Co<sub>3</sub>W in Pm-3n, spin polarisation off by DFT (r2SCAN) -> mean atomic volume 11.6 Å³ per atom [measured: Co3W (P63/mmc): volume 11.69 Å³/atom (diffraction)]
Mn<sub>2</sub>Ti<sub>7</sub> in C2/m by TM (remark: doubtful: it includes the strain energy of another functional's geometry) -> ΔE<sub>f</sub> -0.13 eV/atom
GaMn in I-4m2 by DFT-PBEsol (remark: not the ground state) -> density of states within about 0.4 eV of the Fermi energy 0.645 states/eV per atom, maximum site-projected spin moment 2.416 μ_B
HgAlNO in Pmma by DFT-PBEsol -> ΔE<sub>f</sub> -1.11 eV/atom
Ni<sub>4</sub>Cu<sub>3</sub>Co in P4/mmm by DFT (r2SCAN) -> length of lattice vector a 2.487 Å, lattice constant c 14.05 Å, D<sub>calc</sub> 9.257 g/cm^3, nearest-neighbor distance averaged over all atoms 2.470 Å
AuCuK<sub>2</sub>I<sub>6</sub> in I4/mmm by AM05 -> calculated minimum direct band gap 0.688 eV
CaCrO3 in Pm-3m by DFT-PBEsol (remark: not the ground state) -> calculated band-gap energy 0.00 eV
C<sub>18</sub>H<sub>12</sub>N<sub>4</sub> in P-1 by HSE06+D3 -> length of lattice vector a 6.399 Å, b-axis length 7.488 Å, lattice constant c 8.157 Å, D<sub>calc</sub> 1.281 g/cm^3, nearest-neighbor distance averaged over all atoms 1.140 Å, minimum distance from H to its nearest neighbors 1.081 Å [measured: a = 6.389, b = 7.608, c = 8.311 Å (single crystal, 295 K, single-crystal X-ray diffraction, on the paper's own axes)]
Zn<sub>4</sub>Hg<sub>3</sub>CdSe<sub>8</sub> in P3m1, (10-10) biaxial strain, ε = -0.8% by DFT-PBEsol -> mean atomic volume 25.2 Å³ per atom
Ba2CdPBi in Cmc21 by LC-ωPBE -> calculated minimum direct band gap 5.082 eV, median optical excitation energy 7.935 eV
octachloronaphthalene in P2<sub>1</sub>/c by vdW-DF3-opt2 -> ΔE<sub>f</sub> -0.06 eV/atom
Si<sub>2</sub>H<sub>4</sub>O<sub>2</sub>SSe in Pc, keeping the Ge<sub>2</sub>H<sub>4</sub>O<sub>2</sub>SSe lattice by r²SCAN+rVV10 -> calculated band-gap energy 3.38 eV
Y<sub>2</sub>LaCaTe<sub>4</sub> in Imma, Imma ordering, 62% unlike pairs by hybrid DFT (HSE06) (remark: doubtful: it includes the strain energy of another functional's geometry) -> ΔE<sub>f</sub> -1.64 eV/atom
Nb<sub>5</sub>TaC<sub>6</sub> in R32, (0001) biaxial strain, ε = -1% by DFT-PBEsol -> mean atomic volume 12.7 Å³ per atom
HfTiZr4Si4 in P4/m, -2% biaxial strain in the (001) plane by HSE03 -> mean atomic volume 17.6 Å³ per atom
BeMg<sub>5</sub>SSe<sub>5</sub> in R3 by DFT-PBEsol -> D<sub>calc</sub> 3.244 g/cm^3, nearest-neighbor distance averaged over all atoms 2.376 Å, length of lattice vector a 7.085 Å, lattice constant c 19.69 Å, mean distance between the beryllium site and the 4 closest atoms 2.261 Å
Nb<sub>2</sub>VHfN<sub>2</sub> in Amm2 by MACE-MPA-0 (machine-learned potential) (remark: without LO-TO splitting) -> highest optical phonon frequency at Γ 522 cm⁻¹
Ti<sub>3</sub>AsO<sub>2</sub> in P-3m1 by hybrid DFT (HSE06) -> calculated band-gap energy 0.00 eV
Ga4SiC4 in P63mc, +1.5% biaxial strain in the (0001) plane by hybrid DFT (HSE06) -> calculated band-gap energy 1.68 eV
SnFeY in P4/nmm, keeping the YFeGe lattice by DFT (r2SCAN) (remark: doubtful: the cells may be in different spin or electronic states, so their differences needn't come from the stated change) -> density of states within about 0.2 eV of the Fermi energy 0.695 states/eV per atom
Mo<sub>3</sub>NbHf<sub>2</sub> in R-3m, under biaxial strain of +2% in the (0001) plane, other dimensions fixed by MVS -> calculated band-gap energy 0.00 eV
CFN in Imm2 by r²SCAN+D3(BJ) -> electron band mass 0.77 m_e
VMgO<sub>3</sub> in R-3, ferromagnetic order by PBEsol+SOC -> magnetic moment per atom 0.20 μ_B/atom
Ni<sub>2</sub>RuSi<sub>2</sub> in I4/mmm by RPA@r²SCAN -> ΔE<sub>f</sub> -0.15 eV/atom